Q: What does revPBE+D3 give for a sheet of BiSbSTe2 (space group R3m) (2 layers)?
A: The computed band gap is 0.44 eV.

Task: estimate the PET-MAD-S 1.6 (machine-learned potential) result for a neutral W-on-Al antisite (W_Al) (site 3 of 4) in Ti2WAl9 (space group P4/mmm) (24-atom simulation cell, with respect to the elemental phases).
Answer: defect formation energy 0.38 eV

Task: estimate the SevenNet-l3i5 (machine-learned potential) result for CoCu3Sn4 (space group P-3m1) (remark: without LO-TO splitting).
Answer: top optical phonon 235 cm-1

Task: estimate the SCAN result for a neutral Mn vacancy defect (Vac_Mn) in MnGa4 (space group Im-3m) (Mn-rich environment, 30 atoms per supercell) (remark: doubtful: it includes the strain energy of another functional's geometry).
Answer: defect formation energy 2.84 eV

Q: What does RPBE give for a substitutional Ga impurity at the Si site (Ga_Si) in beta-silicon nitride (1 out of 12) (remark: doubtful)?
A: The net spin moment of the cell is 0.356 μB and the largest spin moment on one atom is 0.066 μB.

Task: estimate the DFT (PBEsol) result for a (001)-oriented lacunar spinel Mo4GaS8 surface (space group F-43m) (14.5 Å slab).
Answer: mean distance to the nearest neighbour 2.309 Å, distance between the film's outermost nuclei 12.33 Å and shortest distance between two atoms 2.266 Å

Q: What does DFT (PBE) give for a 2D slab of Ga6TeS5 (remark: doubtful)?
A: The electron affinity is 4.06 eV.

Task: estimate the DFT (PBE) result for a (001) slab of tantalum carbide (about 11 Å thick, with vanadium in place of the outermost tantalum).
Answer: work function 4.28 eV

Task: estimate the DFT (PBEsol) result for a substitutional As impurity at the Te site (As_Te) (next to 2 Be and 2 Hg) in BeHgZn2Te4 (space group Pmm2) (1 out of 16).
Answer: substitution energy 0.79 eV

Q: What does DFT (PBEsol) give for spinel CuTi2S4 (remark: doubtful)?
A: The density of states within about 0.4 eV of the Fermi level is 0.457 states/eV per atom.

Task: estimate the r2SCAN meta-GGA result for ZnGe2O5 (space group Cmcm).
Answer: volume 10.7 Å³/atom

Task: estimate the DFT (PBEsol) result for a (11-20)-oriented GaAl2As3 surface (space group P3m1) (6.0 Å slab).
Answer: electron affinity 5.06 eV

Q: What does r2SCAN meta-GGA give for the (11-20) surface of BaAu2 (space group P6/mmm) (12.0 Å film) (remark: doubtful)?
A: The density of states within about 0.2 eV of the Fermi level is 0.250 states/eV per atom.

Task: estimate the HSE03 result for a neutral O vacancy defect (Vac_O) in stishovite (silica) (space group P42/mnm) (24-atom host supercell).
Answer: computed widest gap near the Fermi level 4.607 eV and computed gap between filled and empty levels 4.607 eV
Measurements on undoped SiO2 (P42/mnm) find an optical gap of 8.75 eV (single crystal, 290 K, optical absorption threshold).

Task: estimate the PBEsol+U result for TiNbO4 (space group F222) (remark: doubtful).
Answer: density of states within about 0.4 eV of the Fermi level 0.238 states/eV per atom and spin polarisation near the Fermi level 61.36 %

Q: What does DFT-LDA give for a neutral Cd-on-Zn antisite (Cd_Zn) in CdZnGe2O6 (space group R3) (40-atom host supercell)?
A: The computed widest gap near the Fermi level is 1.662 eV and the computed gap between filled and empty levels is 1.662 eV.

Task: estimate the DFT (PBE) result for a (110)-oriented antifluorite sodium selenide surface (19.3 Å slab).
Answer: computed band gap 1.91 eV

Task: estimate the DFT-LDA result for the (001) surface of Pd2Ni3 (space group C2/m) (10.9 Å film).
Answer: computed band gap 0.00 eV

Q: What does DFT (PBEsol) give for a (110)-oriented L10 NiCu surface (space group P4/mmm) (3.5 Å slab)?
A: The work function is 5.06 eV.

Task: estimate the vdW-DF-C09 result for the (010) surface of TiGeSi (space group Imm2) (5.2 Å film).
Answer: work function 4.13 eV

Task: estimate the DFT (PBE) result for CdInAlO4 (space group R3m) (remark: without LO-TO splitting).
Answer: top optical phonon 649 cm-1

Task: estimate the DFT (PBEsol) result for a neutral Ta-on-Ag antisite (Ta_Ag) (next to 4 Ag, 6 Al, 2 Ta and 2 Ti) in TiTaAg3Al3 (space group Pmm2) (32-atom host supercell).
Answer: mean outward shift of the defect site's first shell of neighbours -0.005 Å and largest shift of a host atom 0.134 Å

Task: estimate the PET-OMat-S (machine-learned potential) result for PbSi4C5 (space group R3m).
Answer: shear modulus (Hill average) 132.8 GPa, Young's modulus (Hill average) 316.3 GPa, elastic constant C11 367.4 GPa, elastic constant C12 70.78 GPa, elastic constant C13 57.19 GPa and elastic constant C33 429.5 GPa

Q: What does HSE06@PBE give for a (0001)-oriented SiGe surface (space group P63/mmc) (6.4 Å film with H-terminated surfaces)?
A: The electron affinity is 3.00 eV.

Task: estimate the DFT (PBE) result for a neutral F vacancy defect (Vac_F) in rhodium trifluoride (space group R-3c) (32-atom host supercell).
Answer: mean outward shift of the defect site's first shell of neighbours -0.035 Å and largest shift of a host atom 0.083 Å

Q: What does DFT (PBEsol) give for barium tungstate (space group I41/amd)?
A: The volume is 19.0 Å³/atom.

Task: estimate the PBE+D3(BJ) result for the (100) surface of LiBeP (space group P4/nmm) (7.2 Å film).
Answer: electron affinity 2.76 eV

Q: What does r2SCAN meta-GGA give for a neutral He interstitial in 3C-SiC (space group F-43m) (54-atom cell, Si-rich)?
A: The defect formation energy is 3.08 eV.

Task: estimate the PBEsol0 result for HfTiV2O8 (space group Pm).
Answer: computed band gap 3.05 eV

Task: estimate the DFT (PBE) result for a neutral F vacancy defect (Vac_F) (next to 1 Mg and 2 Mn) in MgMnF4 (space group Cmmm) (24-atom host supercell).
Answer: computed widest gap near the Fermi level 0.648 eV and computed gap between filled and empty levels 0.648 eV

Task: estimate the HSE06 hybrid DFT result for w-boron nitride (space group P63mc).
Answer: computed widest gap near the Fermi level 6.556 eV and computed gap between filled and empty levels 6.556 eV
When BN (hexagonal, P63/mmc) is measured, the band gap is 6.4 eV (approximate).

Q: What does DFT (PBEsol) give for a substitutional C impurity at the N site (C_N) in B1 aluminum nitride (with 3.7% carbon)?
A: The lattice constant a is 4.053 Å, the mean distance from the doped site to its 6 nearest neighbours is 2.027 Å and the change in volume per atom is 0.641 %.